{"compound": "orthorhombic ZrHfLa2O7", "space_group": "Imma", "method": "r2SCAN+D3(BJ)-ATM", "calculated largest Eg near the Fermi energy [eV]": 4.626, "calculated HOMO-LUMO energy gap ΔEHL [eV]": 4.626}
{"compound": "orthorhombic SnSSe", "space_group": "I212121", "system": "As substituting for Se, 25% As", "method": "PBE0-1/3", "calculated largest Eg near the Fermi energy [eV]": 2.905, "calculated HOMO-LUMO energy gap ΔEHL [eV]": 2.905, "net spin magnetisation per cell [Bohr magnetons]": 1, "max. atomic spin moment ms [Bohr magnetons]": 0.425, "experimental value": "SnSSe (alloy, P-3m1): band gap 1.59 eV (nanostructure, diffuse reflectance)"}
{"compound": "HgB2SnO6", "space_group": "R-3", "system": "neutral O vacancy, 40-atom cell", "method": "HSE06", "calculated largest Eg near the Fermi energy [eV]": 2.708, "calculated HOMO-LUMO energy gap ΔEHL [eV]": 2.708}
{"compound": "InGa2P3", "space_group": "Pmn21", "system": "neutral In-on-Ga antisite (site 2 of 2), 24-atom cell", "method": "LAK", "calculated largest Eg near the Fermi energy [eV]": 2.010, "calculated HOMO-LUMO energy gap ΔEHL [eV]": 2.010}
{"compound": "Mo2S3Se", "space_group": "R3m", "system": "neutral S-on-Se antisite (site 1 of 2), 36-atom cell", "method": "HSE06+D3(BJ)", "calculated largest Eg near the Fermi energy [eV]": 0.804, "calculated HOMO-LUMO energy gap ΔEHL [eV]": 0.804, "experimental value": "Mo2S3Se (alloy, P63/mmc): optical gap 1.79 eV (1 layer, photoluminescence)"}
{"compound": "tetragonal PdK2F4", "space_group": "P4/mmm", "system": "Cl substituting for F, 1 in 16", "method": "HSE06", "calculated largest Eg near the Fermi energy [eV]": 3.558, "calculated HOMO-LUMO energy gap ΔEHL [eV]": 3.558}
{"compound": "orthorhombic InCuSSe", "space_group": "I212121", "method": "HSE06", "calculated largest Eg near the Fermi energy [eV]": 1.059, "calculated HOMO-LUMO energy gap ΔEHL [eV]": 1.059, "experimental value": "InCuSSe (I-42d): band gap 1.25 eV (powder, diffuse reflectance)"}
{"compound": "rhombohedral ordered Cs2S0.5Se0.5", "space_group": "R-3m", "system": "P substituting for S, 1 in 4", "method": "PBEsol+SOC", "remark": "doubtful", "calculated largest Eg near the Fermi energy [eV]": 0.929}
{"compound": "rhombohedral ordered ZnIn0.5Al1.5O4", "space_group": "R-3m", "system": "neutral antisite Al on the Zn sublattice, 28-atom cell", "method": "MS-B86bl", "calculated largest Eg near the Fermi energy [eV]": 3.023, "calculated HOMO-LUMO energy gap ΔEHL [eV]": 0.000}
{"compound": "orthorhombic ZnSiO3", "space_group": "Ibam", "system": "Mo substituting for Si, 1 in 8", "method": "DD-RSH-CAM", "remark": "doubtful", "calculated largest Eg near the Fermi energy [eV]": 5.562}
{"compound": "rhombohedral GeSb2Te4", "space_group": "R3m", "system": "Fe substituting for Sb (site 2 of 2), 1 in 8", "method": "sX-LDA", "calculated largest Eg near the Fermi energy [eV]": 0.339, "calculated HOMO-LUMO energy gap ΔEHL [eV]": 0.339, "net spin magnetisation per cell [Bohr magnetons]": 4.999, "max. atomic spin moment ms [Bohr magnetons]": 4.302}
{"compound": "orthorhombic ordered Ga0.875Al0.125P0.75As0.25", "space_group": "Cmm2", "system": "Si substituting for As, 1 in 4", "method": "HISS", "calculated largest Eg near the Fermi energy [eV]": 1.473, "calculated HOMO-LUMO energy gap ΔEHL [eV]": 0.000, "max. atomic spin moment ms [Bohr magnetons]": 0.234}
{"compound": "monoclinic AuPO4", "space_group": "C2/c", "system": "Ge substituting for Au, 1 in 6", "method": "PBEsol", "remark": "doubtful", "calculated largest Eg near the Fermi energy [eV]": 1.651}
{"compound": "cubic AlCoBe4", "space_group": "F-43m", "system": "Ir substituting for Co, 1 in 8", "method": "r2SCAN0", "calculated largest Eg near the Fermi energy [eV]": 1.581, "calculated HOMO-LUMO energy gap ΔEHL [eV]": 1.581}
{"compound": "orthorhombic Ge5Si7", "space_group": "Pmm2", "system": "Sn substituting for Ge (site 4 of 5), 10% Sn", "method": "HSE06", "calculated largest Eg near the Fermi energy [eV]": 0.866, "calculated HOMO-LUMO energy gap ΔEHL [eV]": 0.866}
{"compound": "orthorhombic LiH2SeI", "space_group": "Pmma", "system": "Cl substituting for Se, 1 in 8", "method": "LDA", "calculated largest Eg near the Fermi energy [eV]": 0.852, "calculated HOMO-LUMO energy gap ΔEHL [eV]": 0.000}